DFT results

Crystal; Space group; System; observed; Theory; Remark; Result
monoclinic Ga₄NAs₃; Pm, monoclinic; -; -; DFT-HSE06; -; calculated occupied-unoccupied gap 0.151 eV
Au₆Ag₅In intermetallic; -; (001) thin film, thickness ≈ 12 Å, indexed as {110} in the underlying tetragonal cell, Hg substituted for the outermost Au; -; SG4; doubtful; workfunction 4.20 eV
rhombohedral zirconium aluminum nitride (Zr₂AlN); R3̄m, rhombohedral; neutral vacancy on the Zr sublattice, periodic cell with 52 atoms; -; optB88-vdW; -; density of states within about 0.4 eV of the Fermi energy 0.399 states/eV per atom
orthorhombic WPt₃ intermetallic; Pmmn, orthorhombic; neutral W on the Pt site (site 2 of 2), 32-atom host supercell, W-rich regime; -; DFT-HSE06; doubtful: it includes the strain energy of another functional's geometry; formation energy E_f 0.22 eV
BaFeRhP2; I-4m2; neutral Fe-on-Rh antisite, 25-atom cell, from the pure elements; -; DFT-PBEsol; -; formation energy E_f 0.04 eV
Ta2W2S3Se5; P3m1; neutral S vacancy (site 2 of 3), 36-atom cell, from the pure elements; -; PET-OMat-S (machine-learned potential); doubtful: it includes the strain energy of another functional's geometry; formation energy E_f 3.50 eV
monoclinic ordered Cd₀.₂₅Zn₀.₇₅Se; Cm, monoclinic; substitutional Mg on the Zn site (site 1 of 3), on 1 of 12 sublattice sites; Cd0.25Zn0.75Se (alloy, F-43m): band gap 2.46 eV (film, 15 K, photoluminescence); DFT-PBEsol; -; "calculated largest Eg near the Fermi energy 0.995 eV; calculated occupied-unoccupied gap 0.995 eV"
monoclinic CuBaBSe₃; C2/m, monoclinic; (001) surface plane, 7.1 Å thin film; -; DFT-HSE06; -; ionization potential (IP) 4.79 eV
tetragonal ordered Hf₂Ge₀.₅Si₀.₅; P4/mcc, tetragonal; (101) surface plane, 6.1 Å thin film; -; PET-OMat-S (machine-learned potential); -; E_surf 1.99 J m⁻²
rhombohedral Mg₂Hf₂Pt₃ intermetallic; R3m, rhombohedral; neutral Hf on the Mg site (13-fold site), 28-atom supercell, elemental reference states; -; DFT-r2SCAN; -; formation energy E_f 0.84 eV
monoclinic NaSO₂Br; P2₁/m, monoclinic; -; -; OFR2; doubtful: it includes the strain energy of another functional's geometry; enthalpy of formation -1.32 eV per atom
orthorhombic ordered In₀.₄Ga₀.₆Sb; F222, orthorhombic; substitutional Ge on the Ga site (site 2 of 2), on 1 of 9 sublattice sites; -; DFT-r2SCAN; -; "cell length a 6.321 angstrom; b-axis lattice constant 6.321 angstrom; unit-cell parameter c 31.64 angstrom; mean dopant-site bond length (CN = 4) 2.738 angstrom; ΔV/V (per-atom volumes) 0.943 %"